{"compound": "FeBaF4", "space_group": "Cmc21", "method": "PBE", "lattice parameter along the a axis [Å]": 4.337, "b-axis lattice constant [Å]": 15.13, "lattice constant c [Å]": 5.824, "measured": "a = 4.24 Å (on the paper's own axes)"}
{"compound": "NbTaNa2O6", "space_group": "C2", "method": "PBE", "remark": "doubtful", "conduction-band effective mass [mₑ]": 2.51}
{"compound": "monoclinic HfO2", "space_group": "P21/c", "system": "(010) surface, 7.8 Å film", "method": "LDA", "electron affinity (EA) [eV]": 1.56, "measured": "HfO2 (phase not stated): electron affinity 2.5 eV"}
{"compound": "Ga8Te4Se3S", "space_group": "P3m1", "method": "PBE+D3(BJ)", "ΔHf [eV per atom]": -0.41}
{"compound": "TiHf4C5", "space_group": "R-3m", "method": "SevenNet-l3i5 (machine-learned potential)", "ΔHf [eV per atom]": -0.96}
{"compound": "w-BN(11-20) surface", "system": "12.7-Å-thick slab", "method": "HSE06@PBE", "computed minimum vertical band gap [eV]": 5.771, "measured": "BN (hexagonal (h-BN), P63/mmc): smallest direct gap 6.4 eV (film, 300 K, photocurrent spectroscopy)"}
{"compound": "HgS", "space_group": "P63mc", "system": "Ga_Hg center (site 1 of 3), Ga doping level: 5.56%", "method": "PBEsol", "computed highest occupied to lowest unoccupied eigenvalue gap [eV]": 0.000}
{"compound": "PtBaSb", "space_group": "P-6m2", "method": "PBEsol", "remark": "doubtful", "DOS within ~0.4 eV of EF [states/eV per atom]": 0.553}
{"compound": "PdFeSi2(100) surface", "space_group": "P21", "system": "13.9-Å-thick slab", "method": "PBE", "remark": "doubtful", "vacuum work function [eV]": 4.47}
{"compound": "SnGePCl", "space_group": "Pmn21", "system": "freestanding sheet, 2-layer", "method": "PBE+D2", "electron affinity (EA) [eV]": 4.57}
{"compound": "Ni2GeSi", "space_group": "Pmc21", "method": "PBEsol", "lattice parameter along the a axis [Å]": 3.424, "b-axis lattice constant [Å]": 5.626, "lattice constant c [Å]": 5.178, "density [g/cm^3]": 7.262, "avg. NN distance rNN [Å]": 2.292, "minimum nearest-neighbour distance [Å]": 2.268}
{"compound": "Fe6PtMn", "space_group": "P4/mmm", "system": "neutral Vac_Pt center, supercell of 32 atoms", "method": "PBEsol", "remark": "doubtful", "avg. 1NN radial relaxation around the defect (+ outward, − inward) [Å]": -0.075, "largest displacement magnitude among host-lattice atoms [Å]": 0.173}
{"compound": "theta-CuAl2(100) surface", "system": "12.1-Å-thick slab", "method": "PBE", "surface energy [J m⁻²]": 1.32}
{"compound": "NbVO4(100) surface", "space_group": "P-421m", "system": "9.4-Å-thick slab", "method": "LDA", "DOS within ~0.2 eV of EF [states/eV per atom]": 0.486, "spin polarization P close to the Fermi level [%]": 70.01, "largest single-site spin moment (m_max) [Bohr magnetons]": 1.739}
{"compound": "RuPdSi4", "space_group": "R-3m", "system": "neutral Pd vacancy, 24-atom cell", "method": "rSCAN", "DOS within ~0.4 eV of EF [states/eV per atom]": 0.339}
{"compound": "ZrHfO4", "space_group": "P21/c", "method": "PBEsol", "volume [Å^3/atom]": 12.6}
{"compound": "roquesite (InCuS2)", "system": "(110)-oriented surface, 3.9-Å-thick slab", "method": "HSE03", "computed band gap [eV]": 2.25, "measured": "bulk InCuS2 (chalcopyrite, I-42d): band gap 1.5 eV"}
{"compound": "BC8 C", "system": "B_C center, substituted fraction x = 1/32", "method": "vdW-DF-C09", "computed largest spacing between adjacent energy levels near the Fermi level [eV]": 2.200, "computed highest occupied to lowest unoccupied eigenvalue gap [eV]": 0.000, "measured": "undoped C (phase not stated): band gap 5.5 eV (293 K, insulating carbon)"}
{"compound": "TaN", "system": "slab cut parallel to the (11-20) plane, approximately 7 Å thick, with W on the outermost Ta sites", "method": "revPBE", "DOS within ~0.2 eV of EF [states/eV per atom]": 0.514}
{"compound": "W2Nb2S5Se3", "space_group": "Pm", "method": "PBE+D3(BJ)", "remark": "doubtful: the average over energy may be far from the value at the Fermi level itself, and can even change the other way", "DOS within ~0.4 eV of EF [states/eV per atom]": 0.373}
{"compound": "Li", "system": "slab cut parallel to the (110) plane, approximately 11 Å thick, with Mg on the outermost Li sites", "method": "r²SCAN", "vacuum work function [eV]": 3.60}
{"compound": "HfTiNi2Sn2", "space_group": "Pmn21", "method": "PET-OMat-S (machine-learned potential)", "softest optical mode frequency at q = 0 (negative if unstable) [1/cm]": 81.43}
{"compound": "WTa2C3", "space_group": "P21/m", "system": "neutral W_Ta center (site 2 of 2), supercell of 24 atoms", "method": "PW91", "DOS within ~0.4 eV of EF [states/eV per atom]": 0.400}
{"compound": "Se2S7", "space_group": "P1", "method": "PET-OMAD-S+D3(BJ) (machine-learned potential)", "remark": "doubtful: the cell and its end members may not have kept one structure", "mixing energy relative to Se and S in the P3221 structure [meV/atom]": 19.49}
{"compound": "GaIn3O6", "space_group": "R3", "system": "Cd_Ga center, substituted fraction x = 1/4", "method": "MACE-MPA-0+D3(BJ) (machine-learned potential)", "substitution energy [eV]": 2.80}
{"compound": "SnSi2Ge3", "space_group": "P3m1", "system": "Ga_Sn center, substituted fraction x = 1/4", "method": "PBE", "DOS within ~0.4 eV of EF [states/eV per atom]": 0.095}
{"compound": "NiCoGeSi(010) surface", "space_group": "P21/m", "system": "6.5-Å-thick slab", "method": "RPBE", "vacuum work function [eV]": 4.28}
{"compound": "CdZn2Se3", "space_group": "P63mc", "system": "(10-10) surface, 7.1 Å film", "method": "PBE", "remark": "doubtful: it includes the strain energy of another functional's geometry", "surface energy [J m⁻²]": 0.29}
{"compound": "GeSb2S2Te2", "space_group": "R3m", "method": "LDA", "conduction-band effective mass [mₑ]": 0.16}
{"compound": "coloradoite (HgTe)", "method": "PBEsol", "incompressibility [GPa]": 42, "measured": "bulk modulus 45.5 GPa"}
{"compound": "WSiGe", "space_group": "Pmmn", "system": "(010) surface, 12.1 Å film", "method": "PBE", "vacuum work function [eV]": 4.48}
{"compound": "PbSiGe2", "space_group": "P3m1", "system": "neutral Vac_Pb center (next to 4 Ge), relative to the pure elements, supercell of 32 atoms", "method": "PBE", "defect formation energy [eV]": 0.62}